First-principles data

Q: What does r²SCAN+U give for nickel orthosilicate olivine?
A: The net spin moment is 0.00 μB/atom.

Task: estimate the r²SCAN result for CrNb12O12 (space group Im-3m).
Answer: crystallographic density Dx 7.36 g/cm3, E_hull (compound itself excluded from the hull) 143 meV atom⁻¹, atomisation energy per atom 6.58 eV atom⁻¹ and electronic density of states at the Fermi level N(EF) 0.39 per eV per atom

Task: estimate the PBEsol+DMFT at 600 K with a fixed double counting, paramagnetic result for VPd5 (space group C2/m) (double counting: fixed, bands: pbesol, kelvin: 600).
Answer: DMFT-calculated electronic gap of the paramagnet 0.0 eV, effective mass enhancement from dynamical mean-field theory 1.81, linear specific-heat coefficient γ (DMFT, per f.u.) 34.3 mJ/(mol K²), largest dynamically screened local magnetic moment along a single axis in the paramagnetic phase (DMFT) 1.40 Bohr magnetons and maximum root-mean-square z component of the instantaneous local moment in DMFT 2.31 Bohr magnetons

Q: What does r²SCAN give for Ga20Sr7O34Cl6 (space group R-3, no. 148)?
A: The bulk modulus K is 84 GPa.

Task: estimate the r²SCAN result for RuFe3Ba2Ge4 (space group C2, no. 5) (remark: the magnetic order is undecided).
Answer: largest site-resolved magnetic moment 2.71 Bohr magnetons, saturation magnetization 0.00 T, Fermi-level spin polarization magnitude 0.00 % and lowest energy among non-FM spin configurations, referenced to FM -43 meV per magnetic atom

Q: What does r²SCAN+rVV10 give for AlWO5 (space group P-1)?
A: The E_f is -2.49 eV atom⁻¹.

Task: estimate the r²SCAN+U result for HfFeNiAgO5 (space group Pmn21, no. 31).
Answer: crystallographic density Dx 7.22 g/cm3

Task: estimate the r²SCAN result for Sn29Si5 (space group F-43m, no. 216).
Answer: calculated band gap 0.62 eV

Q: What does r²SCAN give for a (011) slab of Zn2Se2O7 (space group P1, no. 1)?
A: The surface energy γ is 0.50 J m⁻².

Q: What does r²SCAN give for rubidium metaphosphate (space group Immm, no. 71)?
A: The E_f is -2.32 eV atom⁻¹.
In experiments on RbPO3 (P21/c), the formation enthalpy is -2.565 eV/atom (298.15 K, National Bureau of Standards evaluation of decomposition pressures).

Task: estimate the r²SCAN result for MgB4 (space group Pnma).
Answer: E_f -0.17 eV atom⁻¹
When it is measured, the formation enthalpy is -73.67 kJ/mol (calorimetry).

Task: estimate the r²SCAN result for Ga2PdO3 (space group P3, no. 143).
Answer: average volume per atom 10.8 Å³ per atom

Task: estimate the r²SCAN result for ScCaCF (space group P4/mmm, no. 123).
Answer: average volume per atom 13.9 Å³ per atom

Task: estimate the r²SCAN result for Mn2CsTeF3 (space group I-4m2, no. 119).
Answer: largest site-resolved magnetic moment 4.06 Bohr magnetons, saturation magnetization 0.00 T and lowest energy among non-FM spin configurations, referenced to FM -62 meV per magnetic atom

Q: What does r²SCAN give for IrZrYO6 (space group Pbca, no. 61)?
A: The E_f is -2.61 eV atom⁻¹.

Task: estimate the r²SCAN result for Bi6ZnNa (space group Amm2, no. 38).
Answer: crystallographic density Dx 8.25 g/cm3, E_hull (compound itself excluded from the hull) 106 meV atom⁻¹, atomisation energy per atom 2.03 eV atom⁻¹ and electronic density of states at the Fermi level N(EF) 0.36 per eV per atom

Q: What does r²SCAN+rVV10 give for TaAu3 (space group Pm-3m)?
A: The E_f is 0.29 eV atom⁻¹.

Q: What does r²SCAN give for Zr2CuAgN2S2 (space group Pm, no. 6)?
A: The crystallographic density Dx is 5.56 g/cm3, the E_hull (compound itself excluded from the hull) is 63 meV atom⁻¹ and the atomisation energy per atom is 5.45 eV atom⁻¹.

Q: What does r²SCAN+rVV10 give for HgGaBiSe (space group P63mc)?
A: The crystallographic density Dx is 7.65 g/cm3, the E_hull (compound itself excluded from the hull) is 181 meV atom⁻¹, the atomisation energy per atom is 2.41 eV atom⁻¹ and the electronic density of states at the Fermi level N(EF) is 0.02 per eV per atom.

Q: What does r²SCAN give for WCrCoCaSe6 (space group P1, no. 1)?
A: The crystallographic density Dx is 6.08 g/cm3, the E_hull (compound itself excluded from the hull) is 99 meV atom⁻¹, the atomisation energy per atom is 4.19 eV atom⁻¹ and the electronic density of states at the Fermi level N(EF) is 0.29 per eV per atom.

Task: estimate the r²SCAN result for Pt3NiCoMo2 (space group Imm2, no. 44) (remark: the magnetic order is undecided).
Answer: net spin moment 0.44 μB/atom

Q: What does r²SCAN+rVV10 give for molybdenum monosulfide (space group Cm, no. 8)?
A: The calculated band gap is 0.00 eV.

Task: estimate the r²SCAN result for Zn3Pd4Co (space group I4/mmm, no. 139).
Answer: average volume per atom 13.8 Å³ per atom

Task: estimate the r²SCAN result for CuSrO2 (space group P6/mmm, no. 191) (remark: the magnetic order is undecided).
Answer: largest site-resolved magnetic moment 0.50 Bohr magnetons, saturation magnetization 0.06 T, Fermi-level spin polarization magnitude 53 % and lowest energy among non-FM spin configurations, referenced to FM -28 meV per magnetic atom

Task: estimate the r²SCAN result for the (011) surface of Pd4P (space group Pm).
Answer: surface energy γ 1.29 J m⁻²

Task: estimate the r²SCAN result for a (10-10) slab of AgYO2 (space group P63/mmc, no. 194).
Answer: surface energy γ 0.84 J m⁻²

Task: estimate the r²SCAN result for the (100) surface of AuBe (space group P213).
Answer: vacuum work function 4.75 eV

Task: estimate the r²SCAN result for Mn3NbHfGe (space group P63mc, no. 186).
Answer: E_f -0.29 eV atom⁻¹

Task: estimate the HSE result for ordered Hf0.5Ti0.5O2 (space group I41/a, no. 88).
Answer: calculated band gap 4.97 eV
In experiments on Hf0.5Ti0.5O2 (orthorhombic, Pbcn), the optical gap is 3.42 eV (film, as deposited, indirect allowed transition, XPS Hf:Ti 0.48:0.52, optical absorption).

Task: estimate the r²SCAN result for CuFe2Ge (space group P4/mmm, no. 123).
Answer: crystallographic density Dx 8.35 g/cm3, E_hull (compound itself excluded from the hull) 17 meV atom⁻¹, atomisation energy per atom 4.31 eV atom⁻¹ and electronic density of states at the Fermi level N(EF) 0.39 per eV per atom

Q: What does r²SCAN+U give for Ru2FeCuO6 (space group C2/m, no. 12) (remark: the magnetic order is undecided)?
A: The largest site-resolved magnetic moment is 3.86 Bohr magnetons, the saturation magnetization is 0.21 T and the Fermi-level spin polarization magnitude is 50 %.

Q: What does r²SCAN give for AlAuSi2 (space group P4/nmm, no. 129)?
A: The E_f is 0.08 eV atom⁻¹.